Simulation summary

formula & space group & experiment & method & E$_{f}$ [eV per atom] \\
\hline
cesium yttrium zinc selenide CsYZnSe$_{3}$ & No. 63 & - & r2SCANh & -1.71 \\
Nd$_{4}$InSbS$_{9}$ & No. 96 & - & PBE+D3 & -1.61 \\
beta-Ti$_{3}$Au & - & - & BLYP & -0.36 \\
rock-salt CaS & No. 225 & formation enthalpy -113.4 kcal/mol (291 K) & vdW-DF-cx & -2.30 \\
CsBiGeS4 & P21/c & - & r2SCANh & -0.78 \\
Bi12GeO20 & I23 & - & r2SCAN0 & -1.27 \\
HgCr2S4 & Fd-3m & - & r2SCAN0 & -0.98 \\
Fe3P & I-4 & formation enthalpy -40 kcal/mol (298 K) & vdW-DF-cx & -0.40 \\
thallium cadmium tin selenide Tl$_{2}$CdSnSe$_{4}$ & No. 121 & - & PBE & -0.46 \\
pyrite-type NiSe$_{2}$ & - & formation enthalpy -108.78 kJ/mol & HSE06 & -0.54 \\
wurtzite MgTe & - & formation enthalpy -208 kJ/mol (wurtzite (B4), 298 K) & PBE+D3 & -0.81 \\
orthorhombic SmAlO$_{3}$ & - & formation enthalpy -1790 kJ/mol (perovskite, 298 K) & r2SCAN0 & -3.70 \\
rock-salt SrSe & No. 225 & formation enthalpy -95 kcal/mol (NaCl type, 298 K) & PBEsol & -2.08 \\
β-K3AlF6 & I4/m & K3AlF6 (I41/a): formation enthalpy -3358.1 kJ/mol & vdW-DF2 & -3.48 \\
K2O2 & Cmce & formation enthalpy -496 kJ/mol (298 K) & PET-OMATPES (a learned potential that was trained on r2SCAN), at its own relaxed structure and not DFT's & -1.22 \\
cesium holmium zinc telluride CsHoZnTe$_{3}$ & No. 63 & - & LDA & -1.09 \\
alpha-alane (AlH$_{3}$) & - & formation enthalpy -11.42 kJ/mol (α, 298 K) & HSEsol & -0.07 \\
CePt intermetallic & No. 63 & formation enthalpy -207.6 kJ/mol, or -1.076 eV/atom (298 K, high temperature calorimetry) & PET-OMATPES (a learned potential that was trained on r2SCAN), at its own relaxed structure and not DFT's & -1.23 \\
B1 RbI & - & formation enthalpy -328 kJ/mol (298 K) & r2SCANh & -1.76 \\
europium gold antimonide EuAuSb & No. 194 & - & PBEsol & -0.89 \\
rock-salt CoO & - & formation enthalpy -237.9 kJ/mol & HSE06 & -1.46 \\
nickel phosphide Ni$_{3}$P & No. 82 & formation enthalpy -47.83 kcal/mol, or -0.5185 eV/atom (298 K) & MACE-MPA-0 (a learned potential that was trained on PBE), at its own relaxed structure and not DFT's & -0.45 \\
B19 MoPt & - & - & PBE & -0.33 \\
monoclinic Sm$_{2}$O$_{3}$ & - & formation enthalpy -1815 kJ/mol (B-type) & PET-OMat (a learned potential that was trained on PBE), at its own relaxed structure and not DFT's & -3.42 \\